Calculated properties

r2SCAN run on LiRuIn2 (Fm-3m, no. 225) finished: computed band gap Eg = 0.00 eV
r²SCAN+D4 run on IrXeF7 (P1, no. 1) finished: computed minimum direct energy gap = 0.47 eV
r²SCAN+rVV10 run on Y(OH)3·H2O (Pmn21, no. 31) finished: cell volume per atom = 7.7 Å³/atom
r²SCAN+rVV10 run on CsICl2 (Pnnm, no. 58) finished: formation enthalpy = -1.36 eV/atom; vs experiment: CsICl2 (R-3m): formation enthalpy -511 kJ/mol (powder, reaction calorimetry with aqueous silver nitrate)